[optB88-vdW] titanium nitride: volume per atom = 9.6 Å3/atom; vs expt.: volume = 9.51 Å³/atom (diffraction)
[HSE06@PBE] GeSi9 in I-4, lattice parameters set to SnSi9 values: theoretical energy band gap = 1.18 eV
[DFT (PBEsol)] Fe-Co-Pt compound FeCoPt in P3m1: lattice parameter a = 2.650 Å, cell parameter along the c axis = 6.206 Å, density = 13.63 g/cm3, mean NN distance = 2.491 Å
[DFT (PBE)] GeSi5N8 in Pm, -1.2% biaxial strain in the (001) plane: largest Ge–ligand distance in the first coordination shell = 1.838 Å, strain along the (001) plane normal = 0.871 %
[DFT (PBEsol)] WMoTe4 (tungsten molybdenum telluride), 2D sheet: lattice parameter a = 3.422 Å, unit cell dimension b = 6.263 Å, mean NN distance = 2.726 Å, distance between the outermost atomic planes = 4.143 Å, distance from tungsten to the closest atom in its first coordination shell = 2.689 Å, largest W–ligand distance in the first coordination shell = 2.834 Å
[r2SCAN meta-GGA] Cd2SeTe in P-4m2: total energy with respect to the P-3m1 structure = -139.9 meV per atom
[HSE06@PBE] LaLuAl2O6 (lanthanum lutetium aluminum oxide) in R32, -1% [0001] uniaxial strain: theoretical energy band gap = 7.18 eV
[r2SCAN meta-GGA] W2S3Te in P3m1: theoretical smallest valence-to-conduction band gap at the same k-point = 1.068 eV
[r2SCAN meta-GGA] rock-salt InN in Fm-3m, on the lattice of ScN: theoretical smallest valence-to-conduction band gap at the same k-point = 2.304 eV; vs expt.: unstrained InN (wurtzite, P63mc): band gap = 0.69 eV (298 K)
[DFT-LDA] tetragonal BaTiO3 in P4mm: me* = 0.56 m₀; vs expt.: electron mass = 6.5 m_e (n-type)
[DFT (PBEsol)] copper dialuminide in P-3m1: density = 4.541 g/cm3, mean NN distance = 2.550 Å, lattice parameter a = 2.833 Å, cell parameter along the c axis = 6.180 Å, average distance from the Cu site to its 6 nearest neighbors = 2.550 Å; vs expt.: CuAl2 (θ, tetragonal, I4/mcm): density = 4.34 g/cm³
[DFT (PBE)] BaSrTi2O6 in Fm-3m: volume per atom = 12.7 Å3/atom
[HSE06@PBE] Hf3SnO8 in P-4m2: theoretical energy band gap = 3.93 eV
[optB88-vdW] La2Co2GaAs in Imm2: density of states within about 0.2 eV of the Fermi energy = 0.898 states/eV per atom
[DFT (PBE)] HfTaNb4N6 (hafnium tantalum niobium nitride) in P3m1: density of states within about 0.4 eV of the Fermi energy = 0.444 states/eV per atom
[DFT-LDA] KLaSn2O6 in P4/mmm: me* = 0.23 m₀
[DFT (PBE)] In2GaAlAs4 (indium gallium aluminum arsenide) in P3m1: density = 4.887 g/cm3, mean NN distance = 2.553 Å, lattice parameter a = 4.205 Å, cell parameter along the c axis = 13.89 Å, average distance from the As site to its 4 nearest neighbors = 2.587 Å
[DFT (PBE)] CoPt2PdSi4 (cobalt platinum palladium silicide) in Pm, ε_biax = -1% in the (100) plane: volume per atom = 14.2 Å3/atom
[rSCAN] Ba8Bi2AsP in Amm2 (remark: doubtful: it includes the strain energy of another functional's geometry): formation energy from the elements = -0.90 eV/atom
[DFT (PBE)] Ni3Cu3Sn2 in Pm: formation energy from the elements = -0.09 eV/atom
[MACE-MPA-0 (machine-learned potential)] YScBN3 in Pm (remark: doubtful: it relaxed to a cell whose proportions differ from the given one's by over 8%): formation energy from the elements = -1.07 eV/atom
[DFT (PBE)] AlB2N3 in Imm2, [010]–[001] shear strain: +1.5% (remark: without LO-TO splitting): maximum zone-center phonon frequency (no LO-TO splitting) = 937 1/cm
[r2SCAN meta-GGA] Ni-Ag-In compound NiAgIn4 in I422: density of states within about 0.2 eV of the Fermi energy = 0.443 states/eV per atom
[PET-OMAD-S (machine-learned potential)] In7Sb5As2 in R3m: volume per atom = 32.7 Å3/atom